DFT results

Within DFT-PBE, InGaAl4N6 (P3m1) is found to have a lattice constant a of 3.210 Å and a lattice constant c of 15.71 Å.

In6AsP2Sb3 (P31m) was studied in DFT-r2SCAN, where its volume equals 30.8 Å³ per atom.

The (11-20) surface of NaBiS2 (R-3m) (6.1 Å film) was studied in DFT-HSE06, where its calculated smallest direct gap equals 0.964 eV. In experiments on NaBiS2 (alloy, Fm-3m), the band gap is 1.4 eV (nanostructure, optical absorption).

A neutral W vacancy in WS2 (P63/mmc) (under -1.5% of biaxial strain in the (0001) plane, 24-atom cell) was studied in PBE+D3(BJ), where its mean outward shift of the defect site's first shell of neighbours equals -0.019 Å and its largest shift of a host atom equals 0.066 Å.

Within DFT-PBEsol, CuPt-ordered In0.5Ga0.5P is found to have a calculated widest gap near the Fermi level of 0.499 eV and a calculated gap between filled and empty levels of 0.499 eV. When it is measured, the band gap is 1.8 eV (CuPt-ordered, 298 K, spontaneously ordered sample, approximate value).

A free-standing 2D crystal of tetradymite-type Sb2SeTe2 (2 layers) was studied in HSEsol, where its calculated smallest direct gap equals 0.633 eV. Measurements on bulk Sb2SeTe2 (R-3m) find a band gap of 0.34 eV (296 K, optical transmission).

A free-standing 2D crystal of CdI2-type iron(II) iodide (1 layer) was studied in DFT (LDA) (remark: not the ground state), where its work function equals 5.03 eV.

Within MACE-MPA-0+D3(BJ) (machine-learned potential), ordered In0.75Ga0.25Te0.25Se0.75 (P3m1) is found to have an elastic constant C44 of 7.87 GPa.